Computed values

Compound	Symmetry	Case	Method	Remark	Result	experimental value
Mo2WN3	Cmc21	on the lattice of Mo2CrN3	GGA-PBEsol	-	mean distance to the nearest neighbour 2.104 Å; mean distance from the W site to its 6 nearest neighbours 2.106 Å	-
CuGaO2	Pna21	-	HSE06 hybrid DFT	-	computed band gap 1.31 eV	optical gap = 1.47 eV (at an unstated temperature, by diffuse reflectance, on a powder)
trigonal ordered In0.5Al0.5N	P3m1, #156	+1% uniaxial strain along [0001]	MACE-MPA-0 (machine-learned potential)	-	volume 13.2 Å³ per atom	-
monoclinic Pb2FeV2O8	P21/m, #11	-	PBE+U	-	lattice constant a 7.568 Å; lattice constant b 6.481 Å; lattice constant c 9.077 Å; β of the conventional cell 112.6 °	-
tetragonal BaPb2Sn3O9	P4/mmm, #123	+3% biaxial strain in the (001) plane, other dimensions held	GGA-PBE	doubtful	energy relative to the unstrained cell 23.39 meV/atom	-
trigonal ordered Mg0.25Zn0.75S0.5Se0.5	P3m1, #156	at 8 GPa	GGA-PBEsol	-	lattice constant a 3.808 Å; lattice constant c 12.48 Å; density 4.686 g/cm³; mean distance to the nearest neighbour 2.294 Å; shortest distance from Mg to its first shell of neighbours 2.338 Å; longest distance from Mg to its first shell of neighbours 2.474 Å	-
Ge3Si	P-4m2	-	LAK	-	computed band gap 0.75 eV	-
monoclinic ordered W0.5Mo0.5Se1.75Te0.25	Pm, #6	-	PBE+D3(BJ)	-	volume 20.4 Å³ per atom	-
tetragonal LuPd4P2	P42/mnm, #136	-	SCAN	-	density of states within about 0.4 eV of the Fermi level 0.449 states/eV per atom	-
Cu3Au-type MnNi3	-	-2.25% biaxial strain in the (001) plane	DFT-LDA	-	density of states within about 0.2 eV of the Fermi level 1.059 states/eV per atom; mean Fermi velocity 2.542 10⁵ m/s; spin polarisation near the Fermi level -2.12 %; largest spin moment on one atom 3.366 μB	unstrained MnNi3 (Pm-3m): ordered moment = 3.18 μB (powder, for Mn, ordered, W = 0.905, neutron diffraction)
Li2TaNbO6	R3	+1.5% biaxial strain in the (0001) plane	GGA-PBE	-	energy relative to the unstrained cell 4.890 meV/atom; mean in-plane stress, positive in tension 4.446 GPa	-
rhombohedral ordered Sr0.5Ca0.5O	R-3m, #166	-2.4% uniaxial strain along [0001]	HSE06+D4	-	computed smallest direct gap 5.167 eV	-